{"formula": "1T-HfSe2", "sg": "P-3m1", "case": "+3.6% shear strain between [1-100] and [11-20]", "xc": "mBEEF", "calculated smallest direct gap [eV]": 1.521, "experimental value": "unstrained HfSe2 (1T, P-3m1): smallest direct gap 2.02 eV (reflectivity)"}
{"formula": "SrGeN2", "sg": "I-42d", "xc": "hybrid DFT (HSE06)", "calculated smallest direct gap [eV]": 3.990}
{"formula": "3R-AgAlO2", "xc": "DFT (r2SCAN)", "calculated band gap [eV]": 1.86, "experimental value": "optical gap 3.6 eV (powder, diffuse reflectance)"}
{"formula": "BaSiCl6", "sg": "Fm-3m, no. 225", "xc": "DFT (r2SCAN)", "density [g/cm³]": 2.163, "mean distance to the nearest neighbour [Å]": 2.320, "lattice constant a [Å]": 10.51, "mean distance from Cl to its nearest neighbour [Å]": 2.217}
{"formula": "SrCaTiPtO6", "sg": "I-4", "xc": "LAK", "remark": "doubtful: it includes the strain energy of another functional's geometry", "energy of mixing from Sr2TiPtO6 and Ca2TiPtO6 in the I4/m structure [meV/atom]": 6.027}
{"formula": "ZrV2C2", "sg": "R-3m, no. 166", "xc": "r2SCAN+SOC", "formation energy [eV per atom]": -0.65}
{"formula": "Cs3Ta2NbO9", "sg": "Cmmm", "xc": "r2SCANh", "calculated band gap [eV]": 2.73}
{"formula": "Sr2Bi2O7", "sg": "Imma", "case": "-0.5% biaxial strain in the (010) plane", "xc": "MACE-MPA-0 (machine-learned potential)", "lowest optical phonon at the zone centre (negative if imaginary) [cm⁻¹]": 50.70}
{"formula": "YTi2InC", "sg": "P4/mmm, no. 123", "xc": "DFT (r2SCAN)", "density of states within about 0.2 eV of the Fermi level [states/eV per atom]": 0.803, "Drude plasma energy (mean over directions) [eV]": 3.047, "Drude plasma energy (in the basal plane) [eV]": 3.001, "Drude plasma energy (along c) [eV]": 3.138, "resistivity times mean free path, ρλ (mean over directions) [10⁻¹⁶ Ω m²]": 16.20, "resistivity times mean free path, ρλ (in the basal plane) [10⁻¹⁶ Ω m²]": 16.25}
{"formula": "TaVTi4Ga2", "sg": "I4/mmm, no. 139", "case": "(001) in-plane biaxial strain of -1%", "xc": "DFT (r2SCAN)", "volume [Å³ per atom]": 15.9}
{"formula": "TaRh2Ni", "sg": "P4/mmm", "xc": "HSE12s", "density of states within about 0.2 eV of the Fermi level [states/eV per atom]": 0.680, "mean Fermi velocity [10⁵ m/s]": 3.391}
{"formula": "CsK2Al3Bi3H3", "sg": "R3, no. 146", "xc": "SevenNet-l3i5 (machine-learned potential)", "volume [Å³ per atom]": 28.8}
{"formula": "AgTlGeSe4", "sg": "I-4, no. 82", "xc": "PET-OMat-S (machine-learned potential)", "shear modulus (Hill average) [GPa]": 14.56, "Young's modulus (Hill average) [GPa]": 36.84, "elastic constant C11 [GPa]": 37.63, "elastic constant C12 [GPa]": 20.16, "elastic constant C13 [GPa]": 20.04, "elastic constant C33 [GPa]": 39.84}
{"formula": "Cd3Hg3S4Se2", "sg": "P3m1, no. 156", "xc": "DFT (r2SCAN)", "remark": "without LO-TO splitting", "highest zone-center phonon [cm⁻¹]": 284}
{"formula": "Ni4Cu3", "sg": "R3", "case": "on the lattice of Pt4Cu3", "xc": "vdW-DF-cx", "density of states within about 0.2 eV of the Fermi level [states/eV per atom]": 1.359, "spin polarisation near the Fermi level [%]": -64.45, "largest spin moment on one atom [μB]": 0.489}
{"formula": "ordered MgTe0.5Se0.5", "sg": "Pmc21, no. 26", "xc": "MS2", "volume [Å³ per atom]": 29.7}